DFT results

MS1 run on Sc3C2 [P-3m1], at 5 GPa finished: atomic volume = 15.8 Å^3/atom
r²SCAN+D3(BJ) run on SrAgAs [P-6m2, no. 187] finished: atomic volume = 24.8 Å^3/atom; vs expt.: SrAgAs (P63/mmc): volume = 24.55 Å³/atom (diffraction)
HSE06 hybrid DFT run on RbZnI3 [Cmc2_1, no. 36] finished: atomic volume = 48.1 Å^3/atom
revTPSS run on rock-salt gallium telluride [Fm-3m, no. 225], -3% uniaxial strain along [111] finished: atomic volume = 24.4 Å^3/atom; vs expt.: unstrained GaTe (C2/m): volume = 29.94 Å³/atom (diffraction)
DFT (PBEsol) run on CdHgSe2 [Cm] finished: atomic volume = 28.5 Å^3/atom
rVV10 run on ZnLaPt [P4/nmm, no. 129] finished: atomic volume = 22.9 Å^3/atom
r2SCAN meta-GGA run on Sn2GeSi5 [P-42m], +1.5% uniaxial strain along [110] finished: atomic volume = 24.0 Å^3/atom
MACE-MPA-0+D3(BJ) (machine-learned potential) run on C2BiSbO6 [R3m, no. 160] finished: atomic volume = 13.5 Å^3/atom
r2SCAN meta-GGA run on Be2Zn2STe3 [P-4m2, no. 115] finished: atomic volume = 23.2 Å^3/atom
r2SCAN meta-GGA run on LaAlCl6 [Fm-3m, no. 225] finished: atomic volume = 33.1 Å^3/atom
r2SCAN meta-GGA run on Rb3Cr3SeS5 [Cm, no. 8] finished: atomic volume = 22.2 Å^3/atom
DFT-LDA run on Si4C3Ge [I-42m, no. 121], +1.6% uniaxial strain along [001] finished: atomic volume = 12.4 Å^3/atom
BEEF-vdW run on Ga6AsP2Sb3 [C2/m, no. 12] finished: atomic volume = 21.7 Å^3/atom
optPBE-vdW run on Nb5Pd [Cmmm, no. 65], -1% biaxial strain in the (010) plane finished: atomic volume = 17.5 Å^3/atom
r²SCAN+SOC run on NaZnSeH [R-3m], -0.75% biaxial strain in the (11-20) plane finished: atomic volume = 18.1 Å^3/atom
WC run on Na3LuCl6 [R3, no. 146] finished: atomic volume = 25.8 Å^3/atom
PET-OMAD-S+D3(BJ) (machine-learned potential) run on BiSbSeTe2 [P2/m, no. 10], -0.75% uniaxial strain along [010] finished: atomic volume = 28.9 Å^3/atom
r2SCAN meta-GGA run on LuAl2Ga2N5 [R3m] finished: atomic volume = 11.9 Å^3/atom
optB88-vdW run on Ag2HgSnS4 [I-42m, no. 121] finished: atomic volume = 25.8 Å^3/atom
r²SCAN+SOC run on Y5SbP4 [Immm, no. 71] finished: atomic volume = 24.3 Å^3/atom
PET-MAD-S 1.6 (machine-learned potential) run on Sr2PdZnN [P4/mmm, no. 123] finished: atomic volume = 21.6 Å^3/atom
DFT (PBEsol) run on cristobalite-type boron arsenate [I-4, no. 82] finished: atomic volume = 11.6 Å^3/atom; vs expt.: volume = 11.26 Å³/atom (diffraction)
DFT-LDA run on chalcopyrite copper gallium diselenide, at 2 GPa finished: atomic volume = 20.3 Å^3/atom; vs expt.: CuGaSe2 (I-42d) at ambient pressure: volume = 21.76 Å³/atom (293 K, diffraction)
r2SCAN meta-GGA run on Mg3HgO4 [Pmmm, no. 47] finished: atomic volume = 10.8 Å^3/atom